First-principles data

Hg2STe in P-4m2
functional: Stillinger-Weber (force field)
volume: 29.1 Å³ per atom

manganese oxide Mn₅O₈ in C2/m, -2.4% uniaxial strain along [010]
functional: PBEsol
remark: doubtful: this method may have relaxed the cell to another structure than the given one
volume: 9.9 Å³ per atom
measured: unstrained Mn5O8 (C2/m): volume = 10.42 Å³/atom (diffraction)

cadmium tin oxide CdSn₃O₄ in P4mm
functional: MACE-MPA-0+D3(BJ) (machine-learned potential)
volume: 17.7 Å³ per atom

GeBiSb₃Te₇ in P3m1
functional: LDA
volume: 29.9 Å³ per atom

cesium copper chloride CsCuCl₃ in C222₁
functional: PBEsol
volume: 25.7 Å³ per atom
measured: CsCuCl3 (P6122): volume = 26.94 Å³/atom (diffraction)

tin silicide SnSi in Pmma, -1% biaxial strain in the (010) plane
functional: PBEsol
volume: 26.4 Å³ per atom

titanium platinum nickel silicide TiPt₂NiSi₄ in Pm, +2.4% biaxial strain in the (010) plane
functional: PBE
volume: 15.0 Å³ per atom

barium strontium tantalum oxide BaSrTa₂O₆ in P4/mmm, -0.8% uniaxial strain along [100]
functional: PBE
volume: 13.5 Å³ per atom

SnSi4C in P3m1, +0.8% biaxial strain in the (0001) plane
functional: r2SCAN
volume: 19.0 Å³ per atom

B20 CoSi in P2₁3
functional: GFN1-xTB (tight binding)
volume: 11.5 Å³ per atom

GeSbSe in Pnna, +1.5% biaxial strain in the (001) plane
functional: PBE+D3(BJ)
volume: 29.1 Å³ per atom

platinum titanium silicide Pt₄TiSi₃ in Pm
functional: MACE-MPA-0 (machine-learned potential)
volume: 15.8 Å³ per atom